First-principles data

Calculations on tetragonal BaCaNb$_2$O$_6$ (P4/mmm, No. 123) with r²SCAN yield a ΔE$_f$ of -3.0 eV/atom.
With PBEsol+D3(BJ), we obtain for TlInN2 (P3m1) (remark: doubtful: it includes the strain energy of another functional's geometry) a ΔE$_f$ of 0.3 eV/atom.
Calculations on rutile germanium dioxide (biaxial ε$_∥$ = +0.8%, (001) plane) with DFT-LDA yield an a-axis lattice constant of 4.407 Å, a c-axis length of 2.849 Å, a ρ of 6.281 g/cm^3, an average nearest-neighbor distance ⟨d$_{NN}$⟩ of 1.867 Å, a minimum distance from Ge to its nearest neighbors of 1.867 Å and a longest center-to-vertex distance in the Ge coordination polyhedron of 1.909 Å. Experiment gives unstrained GeO2 (rutile, P42/mnm) a = 4.39, c = 2.86 Å. Experiment gives unstrained GeO2 (tetragonal, P42/mnm) a density of 6.3 g/cm³.
Calculations on monoclinic GaB$_5$N$_3$Sb$_3$ (C2, No. 5) with PET-MAD-S 1.6+D3(BJ) (machine-learned potential) yield a lowest optical-branch frequency at the BZ center (negative for an imaginary mode) of -80.90 cm^-1.
With PBE+D3, we obtain for SnSSe (P63mc) (+1.5% biaxial strain in the (0001) plane) an E$_{strained}$ − E$_{unstrained}$ of 4.277 meV/atom and a mean in-plane normal stress in the tension-positive convention of 1.768 GPa.
With PET-OMAD-S (machine-learned potential), we obtain for rhombohedral Sn$_2$SSe (R-3m, No. 166) ((10-10) in-plane biaxial strain of -3%, no out-of-plane cell relaxation) (remark: without LO-TO splitting) an ω$_{max}$(Γ) of 189 cm^-1.
Calculations on CoCaCr4O8 (F-43m) with mBJ (remark: not the ground state) yield a magnetic moment per atom of 1.1 μB per atom.
Calculations on trigonal InGa$_2$Al$_3$N$_6$ (P3m1, No. 156) (-3% [0001] uniaxial strain, lateral dimensions fixed) with GGA-PBEsol yield an average nearest-neighbor distance ⟨d$_{NN}$⟩ of 1.902 Å, a minimum distance from N to its nearest neighbors of 1.849 Å and a longest center-to-vertex distance in the N coordination polyhedron of 2.141 Å.
With GGA-PBE, we obtain for monoclinic Ru$_2$Pt (C2/m, No. 12) (+4.5% [001]/[010] shear strain) a density of states N(E) averaged over approximately E$_F$ ± 0.2 eV of 0.946 states/eV per atom.
Calculations on cubic Li$_2$LaSn (Fm-3m, No. 225) with WC yield a density of states N(E) averaged over approximately E$_F$ ± 0.2 eV of 0.367 states/eV per atom and a mean Fermi speed of 6.160 10⁵ m/s.
With optB88-vdW, we obtain for rocksalt indium nitride (keeping the HfN lattice) a Poisson's ratio from the Hill-averaged bulk and shear moduli of 0.291, a polycrystalline P-wave velocity of 7.232 km s⁻¹, a polycrystalline transverse sound velocity of 3.927 km s⁻¹ and a Debye temperature from elastic constants of 577.6 K. Measurements on unstrained InN (P63mc) find a Debye temperature of 660 K (calorimetric, fit over narrow temperature range, heat capacity Debye fit).
With revPBE+D3(BJ), we obtain for hexagonal In$_2$GaAlO$_6$ (P-6m2, No. 187) (remark: without LO-TO splitting) an ω$_{max}$(Γ) of 730 cm^-1.
Calculations on Eu2SiS4 (P21/m) with PBE+U yield an a-axis lattice constant of 6.612 Å, a unit-cell parameter b of 6.654 Å, a c-axis length of 8.221 Å and a conventional-cell β of 108.1 °. Measurements on Eu2SiS4 (P21/m) find a = 6.517, b = 6.595, c = 8.219 Å (diffraction, on the paper's own axes).
Calculations on AlB2N3 (Amm2) with PBE+D3(BJ) yield an electron band mass of 0.73 m_0.
With GGA-PBEsol, we obtain for D022 TaGa$_3$ (biaxial ε$_∥$ = +1%, (001) plane) an average volume per atom of 16 A^3/atom. Measurements on unstrained TaGa3 (I4/mmm) find a volume of 16.05 Å³/atom (diffraction).
With revPBE, we obtain for KYHf2O6 (Amm2) an average volume per atom of 14 A^3/atom.
Calculations on Pb2SSe (P4/nmm) with GGA-PBEsol yield an average volume per atom of 27 A^3/atom.
With EAM (force field), we obtain for rhombohedral Co$_2$Ni$_3$Cu$_2$ (R3m, No. 160) (biaxial ε$_∥$ = -3%, (0001) plane) an average volume per atom of 11 A^3/atom.
With rVV10, we obtain for trigonal GeBi$_4$Te$_7$ (P-3m1, No. 164) (at 6 GPa) a lowest optical-branch frequency at the BZ center (negative for an imaginary mode) of 26.35 cm^-1.
With PET-OMat-S (machine-learned potential), we obtain for rhombohedral Al$_2$PSb (R3m, No. 160) an average volume per atom of 25 A^3/atom.
With MACE-MPA-0 (machine-learned potential), we obtain for trigonal MgZnO$_2$ (P3m1, No. 156) (remark: without LO-TO splitting) an ω$_{max}$(Γ) of 507 cm^-1.
With GGA-PBEsol, we obtain for monoclinic ScRh$_6$C$_2$S$_2$ (Pm, No. 6) (biaxial ε$_∥$ = +2%, (100) plane) an a-axis lattice constant of 6.516 Å, a unit-cell parameter b of 3.307 Å, a c-axis length of 7.234 Å, a ρ of 8.620 g/cm^3, an average nearest-neighbor distance ⟨d$_{NN}$⟩ of 2.087 Å and a minimum distance from Sc to its nearest neighbors of 2.420 Å.
With GGA-PBE, we obtain for rhombohedral Li$_2$TaOsO$_6$ (R3, No. 146) (biaxial ε$_∥$ = +2.4%, (0001) plane) a density of states N(E) averaged over approximately E$_F$ ± 0.2 eV of 0.298 states/eV per atom, a spin polarization P close to the Fermi level of 36.56 %, a largest atomic spin magnetic moment of 1.740 Bohr magnetons, an E$_{strained}$ − E$_{unstrained}$ of 7.661 meV/atom and a mean in-plane normal stress in the tension-positive convention of 4.940 GPa.
Calculations on monoclinic Ga$_2$PAs (Cm, No. 8) (keeping the In$_2$PAs lattice) with AM05 yield a theoretical VBM–CBM gap of 0.0 eV. Experiment gives unstrained GaP0.5As0.5 (alloy, F-43m) a band gap of 2.05 eV.
With PBEsol0, we obtain for Si3GeP4SeO (P1) a theoretical direct band gap of 2.546 eV.
Calculations on trigonal Cd$_3$HgS$_4$ (P3m1, No. 156) (+2% [11-20] uniaxial strain, lateral dimensions fixed) with r²SCAN yield an electron band mass of 0.11 m_0.
Calculations on trigonal LaScO$_3$ (lanthanum scandate) (P3m1, No. 156) with GGA-PBEsol yield a ρ of 5.681 g/cm^3, an a-axis lattice constant of 3.679 Å and a c-axis length of 5.780 Å. Measurements on LaScO3 (perovskite, Pnma) find a density of 5.786 g/cm³ (from unit-cell volume).
Calculations on cubic HfN (hafnium nitride) (F-43m, No. 216) with r²SCAN yield an average volume per atom of 15 A^3/atom. Measurements on HfN (Fm-3m) find a volume of 11.53 Å³/atom (diffraction).
Calculations on orthorhombic Ba$_4$Ni$_2$Ga$_2$O$_9$ (Fmmm, No. 69) with PBE+U yield an average volume per atom of 15 A^3/atom.
Calculations on ScInN2 (P3m1) with GGA-PBE yield a ρ of 5.150 g/cm^3, an average nearest-neighbor distance ⟨d$_{NN}$⟩ of 2.128 Å, an a-axis lattice constant of 3.576 Å, a c-axis length of 10.93 Å and a ⟨d⟩ from the In site to its 4 NNs of 2.180 Å.
With MACE-MPA-0 (machine-learned potential), we obtain for pre-perovskite lead titanate (I4/m, No. 87) (biaxial ε$_∥$ = -0.75%, (110) plane) an average volume per atom of 15 A^3/atom. As measured, unstrained PbTiO3 (I4/m) has a volume of 14.65 Å³/atom (293 K, diffraction).
Calculations on rhombohedral AlIn$_2$GaS$_6$ (R3, No. 146) with GGA-PBEsol yield an electron band mass of 0.11 m_0.